Simulation summary

When Te (P3121) is measured, the volume is 33.94 Å³/atom (diffraction).
Task: estimate the PET-OMAD-S (machine-learned potential) result for orthorhombic Te (P2₁2₁2₁).
Answer: atomic volume 34.3 Å3/atom

Q: What does r²SCAN give for monoclinic Ba₂Cu₂O₃ (C2/m)?
A: The atomic volume is 21.1 Å3/atom.

Task: estimate the HSE06 result for NaGeP (P63mc).
Answer: atomic volume 21.7 Å3/atom

Q: What does PBEsol give for monoclinic Ba₄N₄ClF (C2)?
A: The atomic volume is 21.6 Å3/atom.

Task: estimate the Stillinger-Weber (force field) result for tetragonal ordered CdSe₀.₂₅S₀.₂₅Te₀.₅ (I4̄).
Answer: atomic volume 29.9 Å3/atom

Task: estimate the PBEsol result for tetragonal ordered Cs₀.₅Rb₀.₅Sn₂Br₅ (I422).
Answer: atomic volume 32.2 Å3/atom

Q: What does EAM (force field) give for orthorhombic TiMoAg₃Al₃ (Pmmm)?
A: The atomic volume is 17.2 Å3/atom.

Q: What does rev-vdW-DF2 give for rhombohedral Tl₂ZrBr₆ (R3̄)?
A: The atomic volume is 32.1 Å3/atom.

Task: estimate the PBEsol result for monoclinic Ti₅Se₂S₂ (C2/m).
Answer: atomic volume 16.6 Å3/atom

Task: estimate the HSE06 result for monoclinic Cu₂GeS₃.
Answer: atomic volume 18.6 Å3/atom

Task: estimate the PET-OMat-S (machine-learned potential) result for Sn4Ge4SeSTe6 (Pm).
Answer: atomic volume 29.3 Å3/atom

Task: estimate the r2SCAN+D3(BJ) result for hexagonal ZrSe₂ (P6₃mc).
Answer: atomic volume 25.9 Å3/atom

Q: What does SevenNet-0 (machine-learned potential) give for CuAgBiO3 (Pc)?
A: The atomic volume is 15.0 Å3/atom.

Experimentally, As (R-3m) has a volume of 21.52 Å³/atom (299 K, diffraction).
Task: estimate the LDA result for gray As (R3̄m).
Answer: atomic volume 20.5 Å3/atom

Q: What does PBEsol give for rhombohedral Ga₆AsP₅ (R3)?
A: The atomic volume is 20.5 Å3/atom.

As measured, LaIr2 (Fd-3m) has a volume of 18.92 Å³/atom (diffraction).
Task: estimate the HSE06 result for C15 LaIr₂.
Answer: atomic volume 18.8 Å3/atom

Q: What does r²SCAN give for rhombohedral Rh₂Co₄Pt (R3m)?
A: The atomic volume is 12.6 Å3/atom.

Q: What does PBEsol give for Hf6AlN (R-3)?
A: The atomic volume is 18.6 Å3/atom.

Task: estimate the r²SCAN result for orthorhombic HfBi₃ (Cmcm).
Answer: atomic volume 28.1 Å3/atom

Task: estimate the PBEsol result for orthorhombic Lu₅ScHf₂N₈ (Immm).
Answer: atomic volume 12.3 Å3/atom

As measured, BiInO3 (Pna21) has a volume of 13.99 Å³/atom (diffraction).
Task: estimate the PBEsol result for rhombohedral BiInO₃ (R3c).
Answer: atomic volume 14.3 Å3/atom

Task: estimate the PBEsol result for orthorhombic Ti₃GaO (Cmcm).
Answer: atomic volume 13.2 Å3/atom

Measurements on LiC2HO2 (P-1) find a volume of 9.79 Å³/atom (120 K, diffraction).
Task: estimate the r²SCAN result for triclinic LiC₂HO₂ (P1̄).
Answer: atomic volume 9.7 Å3/atom

Task: estimate the SOGGA result for rhombohedral ordered Sn₂.₅Si₀.₅N₄ (R3̄m).
Answer: atomic volume 12.3 Å3/atom

Task: estimate the r²SCAN result for orthorhombic FeRuZn₆ (Cmcm) (remark: not the ground state).
Answer: atomic volume 13.3 Å3/atom

Task: estimate the rVV10 result for rhombohedral Co₃NiO₈ (R3̄m).
Answer: atomic volume 10.1 Å3/atom

Q: What does SevenNet-l3i5 (machine-learned potential) give for monoclinic ordered NaBa₀.₅Sr₀.₅BO₃ (Cm)?
A: The atomic volume is 13.4 Å3/atom.

Q: What does rVV10 give for PbSi2Ge3 (C2221)?
A: The atomic volume is 25.9 Å3/atom.

In experiments on Cu3Sn (Cmcm), the volume is 14.29 Å³/atom (293 K, diffraction).
Q: What does PBEsol give for hexagonal Cu₃Sn (P6₃/mmc)?
A: The atomic volume is 13.8 Å3/atom.

Q: What does PBEsol give for orthorhombic IrSn₃Pb (Aem2)?
A: The atomic volume is 23.4 Å3/atom.

Q: What does BEEF-vdW give for NbV3Cu8 (C2/m)?
A: The atomic volume is 13.0 Å3/atom.

Q: What does HSE06+D3 give for trigonal HfSn₂S₆ (P3̄1m)?
A: The atomic volume is 23.5 Å3/atom.